First-principles data

Q: What does LDA give for Be2CaGe2 (100) (space group P4/nmm) (7.9 Å film)?
A: The work function is 4.1 eV.

Q: What does GGA-PBE give for In4AuPt (11-20) (space group R-3m) (9.3 Å film)?
A: The work function is 4.3 eV.

Task: estimate the GGA-PBEsol result for Ni2FeMn (110) (space group Pmmm) (8.1 Å film) (remark: not the ground state).
Answer: work function 4.8 eV

Task: estimate the PW91 result for NiRuSi4 (101) (space group P4/mmm) (12.7 Å film).
Answer: work function 5.0 eV

Q: What does GGA-PBEsol give for Cu5Ni2 (100) (space group C2/m) (12.4 Å film)?
A: The work function is 4.7 eV.

Task: estimate the r²SCAN result for NbScSi2 (010) (space group Pmc21) (10.4 Å film).
Answer: work function 3.7 eV

Q: What does r²SCAN give for zeta-Fe2N-type W2C (010) (9.1 Å film)?
A: The work function is 4.4 eV.
Experimentally, W2C (phase not stated) has a work function of 4.58 eV (thermionic emission).

Task: estimate the PBE+D3(BJ) result for a sheet of Hf2ZrSe3Te3 (space group Cm) (1 layer).
Answer: work function 4.9 eV

Task: estimate the LDA result for a free-standing 2D crystal of SnSTe (space group P3m1) (1 layer) (remark: doubtful).
Answer: work function 5.7 eV

Q: What does GGA-PBEsol give for Ni3Cr (11-20) (space group P-6m2) (4.9 Å film) (remark: doubtful)?
A: The work function is 4.4 eV.

Q: What does GGA-PBEsol give for cubic ZrN (001) (11.4 Å film)?
A: The work function is 2.4 eV.
In experiments on ZrN (Fm-3m), the work function is 3.9 eV.

Task: estimate the GGA-PBEsol result for a (110) film of PdNi3 (about 8 Å thick ({111} on the underlying cubic axes), with In for the outermost Pd).
Answer: work function 4.7 eV

Q: What does GGA-PBEsol give for the (11-20) surface of IrAl3 (space group P63/mmc) (6.4 Å film)?
A: The work function is 4.6 eV.

Q: What does GGA-PBEsol give for a (11-20) thin film of Ti (about 9 Å thick, with Al for the outermost Ti)?
A: The work function is 4.1 eV.

Q: What does GGA-PBEsol give for the (111) surface of Mo3Ni (space group Pm-3m) (8.8 Å film)?
A: The work function is 4.9 eV.

Q: What does PBE+D3(BJ) give for a free-standing 2D crystal of SnNbS4 (space group C2/m) (1 layer)?
A: The work function is 5.7 eV.

Task: estimate the r²SCAN result for bct In (110) (4.9 Å film).
Answer: work function 4.2 eV
As measured, In (I4/mmm) has a work function of 4.12 eV.

Task: estimate the revPBE result for trigonal Te (10-11) (11.6 Å film).
Answer: work function 4.5 eV
In the lab, Te (P3121) shows a work function of 4.73 eV (thermal work function).

Task: estimate the PW91 result for Co2CSe (100) (space group Pmn21) (8.3 Å film).
Answer: work function 5.2 eV

Task: estimate the GGA-PBE result for GeSi2C2Sn (100) (space group I-4m2) (5.3 Å film).
Answer: work function 4.9 eV

Q: What does optB86b-vdW give for a free-standing 2D crystal of Sn3TaSe8 (space group C2/m) (2 layers)?
A: The work function is 5.7 eV.

Task: estimate the GGA-PBEsol result for FeTi (110) (space group Pm-3m) (6.2 Å film) (remark: doubtful).
Answer: work function 4.6 eV

Task: estimate the GGA-PBEsol result for a (110) thin film of CoFe (about 8 Å thick, with Ni for the outermost Co).
Answer: work function 4.8 eV

Q: What does RPBE give for the (001) surface of fcc Yb (space group Fm-3m) (16.1 Å film)?
A: The work function is 2.1 eV.
In the lab, Yb (Fm-3m) shows a work function of 2.6 eV.